* B6Sb5P (space group P31m), +3% shear deformation between [11-20] and [0001]: r2SCAN lowest optical phonon at the zone centre (negative if imaginary) 103.4 cm⁻¹
* NaIrS2 (space group P3m1): PBEsol+SOC mean electron mass 0.39 electron masses
* Ru2IrNi (space group Pmm2): MACE-MPA-0 (machine-learned potential) volume 13.5 Å³ per atom
* AgAlSnTeS3 (space group P1): PBEsol highest zone-centre vibration of the computed cell 430.9 cm⁻¹, energy of mixing from AgAlSnTe4 and AgAlSnS4 in the I-4 structure 9.817 meV/atom
* 4H-SnSe2 (space group P6_3mc): BEEF-vdW volume 29.7 Å³ per atom [experiment: SnSe2 (P-3m1): volume = 25.64 Å³/atom (diffraction)]
* Cr3Fe3Ir2N2 (space group Fmmm): r²SCAN+rVV10 (remark: doubtful: the cell and its end members may not have kept one structure) energy of mixing from Cr3IrN and Fe3IrN in the Pm-3m structure 28.81 meV/atom
* GaAl2NAs2 (space group Imm2): PET-OMAD-S (machine-learned potential) bulk modulus 86 GPa
* LaNbS4 (space group I4_1/a): PBEsol lowest optical phonon at the zone centre (negative if imaginary) 40.83 cm⁻¹
* B5N2P2As (space group I-4m2), -3% [001] uniaxial strain: r2SCAN (remark: without LO-TO splitting) top optical phonon 954 cm⁻¹
* Ag2AuSn2 (space group P3m1), at 3 GPa: PBEsol (remark: doubtful: the cells may differ in a second way, such as a distortion that only some of them made, so their differences needn't come from the stated change) density of states within about 0.2 eV of the Fermi level 0.365 states/eV per atom
* LiAuAl2S4 (space group I-4): vdW-DF-cx volume 20.4 Å³ per atom
* BaZnO2 (space group P3121): optB86b-vdW computed band gap 2.41 eV
* ordered K0.5Na0.5MgP (space group P4mm): PET-MAD-S 1.6 (machine-learned potential) volume 23.3 Å³ per atom
* Na2ScGaS4 (space group I-4): PET-OMAD-S (machine-learned potential) lowest optical phonon at the zone centre (negative if imaginary) 90.29 cm⁻¹
* In2GaAs3 (space group P3m1), on the lattice of In2GaP3: r2SCAN lowest optical phonon at the zone centre (negative if imaginary) 26.15 cm⁻¹
* Sr4Zr3PbO12 (space group P-1): r2SCAN computed band gap 2.94 eV